With SG4, we obtain for Au3InSb2 [I4/mmm] a cell volume per atom of 22 Å³ per atom.
With GGA-PBEsol, we obtain for ordered Si₀.₅Sn₀.₅ [P6₃mc] an a-axis lattice constant of 4.225 angstrom, a lattice constant c of 6.962 angstrom, a theoretical density of 4.530 g cm⁻³, an average nearest-neighbour interatomic distance of 2.592 angstrom, a minimum first-shell distance around Si of 2.592 angstrom and a maximum first-shell Si–neighbour separation r_max of 2.605 angstrom.
With r²SCAN, we obtain for Ca₂ZnH₃O₃F₃ [Cm] an E_f of -2.5 eV per atom.
Calculations on Fr₂AsCl₅ [I4mm] with GGA-PBEsol yield an ε(0) of 7.
Calculations on rhodium (Rh) [P6₃/mmc] ((0001)-plane biaxial strain: +1%) with r²SCAN yield a cell volume per atom of 14 Å³ per atom. Experimentally, unstrained Rh (Fm-3m) has a volume of 13.75 Å³/atom (diffraction).
With GGA-PBEsol, we obtain for K₃GeSe₃ [C2/m] a lowest zone-center optical phonon frequency (negative if imaginary) of 44.44 1/cm, a ⟨ε∞⟩ of 4.585 and a static refractive index n(0) averaged over directions of 2.141.
With HSE, we obtain for InB₃Sb₂As₂ [Amm2] ((001)-plane biaxial strain: -4.5%) a cell volume per atom of 18 Å³ per atom.
With GGA-PBEsol, we obtain for BeGeSb₂ [I-42d] a compression modulus of 58 GPa.
With vdW-DF3-opt2, we obtain for ordered Ba₀.₂Sr₀.₆Ca₀.₂O [Cm] a cell volume per atom of 17 Å³ per atom.
With SevenNet-0 (machine-learned potential), we obtain for LaAlB₂O₆ [R-3] (remark: without LO-TO splitting) a maximum zone-center phonon frequency (no LO-TO splitting) of 1221 1/cm.
With r²SCAN, we obtain for PdPtNi₂GeSi [P4mm] (-2.4% uniaxial strain parallel to [110]) an average transverse strain of 0.708 %.
Calculations on yttrium orthoaluminate (YAlO₃) [P3m1] with GGA-PBEsol yield a hole effective mass mh* harmonically averaged over directions of 1.289 m0, a G_VRH of 36.90 GPa, a VRH-averaged elastic modulus E of 98.52 GPa, an elastic constant C11 of 265.2 GPa and an elastic constant C12 of 130.8 GPa.
With DFT-LDA, we obtain for Cu₅In [C2/m] ((001)-plane biaxial strain: +1.5%) a cell volume per atom of 13 Å³ per atom.
Calculations on Zr4CN3 [I4/mmm] with PET-OMat-S (machine-learned potential) yield an elastic constant C44 of 126.4 GPa, a Hill-averaged Poisson ratio of 0.240, a polycrystalline longitudinal elastic wave velocity vl of 7.833 km s⁻¹, a transverse elastic wave velocity in the polycrystal of 4.581 km s⁻¹ and a Debye temperature from elastic constants of 654.0 K.
With MS-PBEl, we obtain for Mo₃Cr [Immm] an electronic density of states near the Fermi level (within about 0.2 eV) of 0.622 states/eV per atom and an average vF of 6.347 10⁵ m/s.
With SevenNet-0 (machine-learned potential), we obtain for CaRhSi [P4/nmm] a lowest zone-center optical phonon frequency (negative if imaginary) of 121.5 1/cm.